Simulation summary

VRhCoIr in Pmmm (+1.6% biaxial strain in the (001) plane) was studied in LDA, where its density of states N(E) averaged over approximately E_F ± 0.2 eV equals 0.693 states/eV per atom and its mean carrier speed at the Fermi energy equals 3.860 10⁵ m/s.
Within MS-B86bl, Br6 Cr1 Cs2 in Fm3̄m, No. 225 (uniaxial strain ε = +1% along [110]) is found to have a calculated band gap of 0.0 eV.
AgCd2GaSe4 in Cm was studied in AM05, where its calculated band gap equals 0.0 eV. Experiment gives AgCd2GaSe4 (Pmn21) a band gap of 1.7 eV (293 K, optical absorption edge).
W3VSe3Te5 in P3m1 was studied in HSE06, where its calculated band gap equals 0.0 eV.
Within r²SCAN, Mo1 Nb2 Ti1 in Immm, No. 71 is found to have a cell volume per atom of 17 Å³ per atom.
Within HSEsol, Mg3Hg2Te5 in I-4m2 is found to have a calculated band gap of 1.3 eV.
Within vdW-DF3-opt1, In2 S1 in Fmm2, No. 42 is found to have a density of states N(E) averaged over approximately E_F ± 0.2 eV of 0.245 states/eV per atom and a mean carrier speed at the Fermi energy of 6.537 10⁵ m/s.
Within r²SCAN, ordered MgZr₀.₅Ti₀.₅O₃ in R3, No. 146 (+2% isotropic strain within the (112̄0) plane) is found to have a c lattice constant of 14.27 Å, a mass density of 4.250 g/cm³, a mean nearest-neighbor separation of 1.971 Å, a smallest first-neighbour distance of titanium of 1.887 Å, a first-shell Ti bond distance (max.) of 2.150 Å and an ε_zz (z normal to the (112̄0) plane) of -1.485 %.
Co2 Lu2 Mg3 Y2 in P2/m, No. 10 was studied in PBEsol, where its cell volume per atom equals 22 Å³ per atom.
Within PBEsol, Cd2 Co1 Sn1 in P6₃/mmc, No. 194 is found to have a mass density of 9.107 g/cm³, a mean nearest-neighbor separation of 2.669 Å, a cell parameter a of 4.398 Å, a c lattice constant of 8.762 Å and a mean distance between the cadmium site and the 11 closest atoms of 2.942 Å.
Ag1 Ba2 Ga1 O4 in P4/mmm, No. 123 was studied in r²SCAN (remark: doubtful), where its hole eff. mass (directional harmonic avg.) equals 1.306 m_0.
Within EAM (force field), Co6 Fe1 Pt7 in C2/m, No. 12 is found to have a lowest optical-branch frequency at the BZ center (negative for an imaginary mode) of 48.27 cm^-1.
ordered PbS₀.₂₅Se₀.₅Te₀.₂₅ in C2/m, No. 12 was studied in rev-vdW-DF2 (remark: doubtful), where its CBM effective mass equals 0.12 m_0.
F6 Li6 Ni1 O1 in I4/mmm, No. 139 was studied in r²SCAN, where its largest local spin magnetic moment μ_spin equals 1.630 μ_B.
Within PBEsol, Cu3 F1 O4 S1 in P4̄3m, No. 215 is found to have a lowest optical-branch frequency at the BZ center (negative for an imaginary mode) of 15.60 cm^-1.
Within LDA, C12H12S4 in P21/c is found to have a CBM effective mass of 7.47 m_0.
Within PBEsol, Cu1 Ta4 in I4/m, No. 87 (remark: without LO-TO splitting) is found to have a maximum zone-center phonon frequency (no LO-TO splitting) of 180 cm^-1.
Within mBEEF, Ag1 Al4 Pt2 Ru1 in Pmmm, No. 47 is found to have a calculated band gap of 0.0 eV.
Bi1 Cl6 Li2 Tl1 in R3̄, No. 148 (P = 1 GPa) was studied in HSE06, where its CBM effective mass equals 0.74 m_0.
Within PET-OMat-S+D3(BJ) (machine-learned potential), F3 Ga1 H3 N1 in Aem2, No. 39 is found to have a cell volume per atom of 9 Å³ per atom. Experiment gives it a volume of 9.14 Å³/atom (diffraction).
Within PBEsol, Ti6W5Al in Immm is found to have a density of states N(E) averaged over approximately E_F ± 0.4 eV of 1.112 states/eV per atom.
Within HSE06, C3 Cr2 Ta2 in C2/m, No. 12 is found to have a K_0 of 277 GPa.
Within MACE-MPA-0 (machine-learned potential), ordered Sc₀.₂Al₀.₈N in Immm, No. 71 is found to have a shear modulus (VRH average) of 151.1 GPa, a Hill-averaged Young's modulus of 368.7 GPa, a Poisson's ratio ν_H in the Hill approximation of 0.220, a polycrystalline P-wave velocity of 10.21 km s⁻¹, a speed of sound (shear waves, polycrystal) of 6.117 km s⁻¹ and a Θ_D (elastic) of 962.8 K.
ordered Ge₀.₅Si₀.₅O₂ in Pmmm, No. 47 was studied in PBEsol, where its calculated direct band gap equals 2.944 eV.
Within r²SCAN, Li14P2N6O3 in P-3 (-2.4% biaxial strain in the (0001) plane) is found to have a calculated band gap of 4.5 eV.
Within MACE-MPA-0 (machine-learned potential), B7 N1 P6 in R3m, No. 160 is found to have an elastic stiffness coefficient c44 of 82.12 GPa, a Poisson's ratio ν_H in the Hill approximation of 0.285, a Vickers hardness (empirical model) of 12.56 GPa, a polycrystalline P-wave velocity of 9.565 km s⁻¹, a speed of sound (shear waves, polycrystal) of 5.247 km s⁻¹ and a Θ_D (elastic) of 787.4 K.
Si4GeSSe9 in Cm was studied in r²SCAN+D3(BJ), where its mass density equals 4.780 g/cm³, its mean nearest-neighbor separation equals 2.435 Å, its cell parameter a equals 21.86 Å, its unit-cell edge length b equals 3.481 Å, its c lattice constant equals 8.606 Å and its angle between the a and c axes of the conventional cell equals 100.2 degrees.
Br6 Sb1 Tl3 in Fm3̄m, No. 225 was studied in WC, where its hole eff. mass (directional harmonic avg.) equals 0.039 m_0.
Within PBEsol+DMFT, Nb1 Sn2 Te4 in C2/m, No. 12 is found to have a calculated band gap of 0.0 eV.
Within r²SCAN, ordered Hf₀.₅Zr₀.₅SnS₄ in C2/m, No. 12 (-2.4% isotropic strain within the (001) plane) is found to have a first-shell Sn bond distance (max.) of 2.606 Å and an ε_zz (z normal to the (001) plane) of 1.043 %.
Br1 Cd1 Cl2 Rb1 in P4/mmm, No. 123 (uniaxial strain ε = +2% along [001]) was studied in r²SCAN, where its calculated direct band gap equals 2.596 eV.
Br1 Cl2 Rb3 in P3̄m1, No. 164 was studied in HSE06@PBE, where its calculated direct band gap equals 5.700 eV.